Computed values

CuMo2F8 [P2/m] / r²SCAN+U / volume per atom 14.2 A^3/atom
Be15Al4O21 [P31m] / HSE06 / volume per atom 7.4 A^3/atom
monoclinic GeV2Se5 [P21/m] / r²SCAN+rVV10 / volume per atom 21.7 A^3/atom
monoclinic V2ZrO5 [Cc] / r²SCAN+U / volume per atom 11.3 A^3/atom
ZrSbAs [Pnnm] / r2SCAN / volume per atom 21.9 A^3/atom
tetragonal Be4Pd3Co2 [I4/mmm] / r2SCAN / volume per atom 10.6 A^3/atom
LaAl3Te6 [P4/ncc] / r²SCAN+rVV10 / volume per atom 33.2 A^3/atom
monoclinic WTaAlO7 [P21/c] / r²SCAN+rVV10 / volume per atom 10.7 A^3/atom
tetragonal CuYO2 [P4/mmm] / r2SCAN / volume per atom 11.8 A^3/atom
orthorhombic Ru4As3 [Pnma] / r2SCAN / volume per atom 15.3 A^3/atom
triclinic Au2Zn3F12 [P-1], no spin / r2SCAN / volume per atom 13.3 A^3/atom
triclinic VMn2Te5 [P1] / r²SCAN+rVV10 / volume per atom 25.6 A^3/atom
orthorhombic Cu7O3 [Pmmm] / r2SCAN / volume per atom 11.0 A^3/atom
tetragonal Al2MoTi5 [I4/mmm] / r2SCAN / volume per atom 16.3 A^3/atom
FeAlO3 [C2/m] / r²SCAN+U / volume per atom 10.2 A^3/atom [experiment: FeAlO3 (Pna21): volume 9.82 Å³/atom (30 K, diffraction)]
monoclinic Bi3InMnSc [P2] / r²SCAN+rVV10 / volume per atom 25.4 A^3/atom
monoclinic Zn2Ag2SiO5 [C2] / r2SCAN / volume per atom 12.5 A^3/atom
tetragonal CuZn2P2O8 [I4cm] / r2SCAN / volume per atom 13.8 A^3/atom
trigonal MoNbAlO7 [P-3m1] / r²SCAN+rVV10 / volume per atom 13.5 A^3/atom
monoclinic Cu2CoGeAs3 [C2/m] / r²SCAN+rVV10 / volume per atom 15.6 A^3/atom
Ag4MnO3S [P-1] / r²SCAN+rVV10 / volume per atom 14.4 A^3/atom
tetragonal GeSeS [P-4] / r²SCAN+rVV10 / volume per atom 25.1 A^3/atom
triclinic MoH2F8 [P1] / r2SCAN / volume per atom 13.7 A^3/atom
cubic MgO [Pa-3] / r2SCAN / volume per atom 11.1 A^3/atom [experiment: MgO (Fm-3m): volume 9.35 Å³/atom (300 K, diffraction)]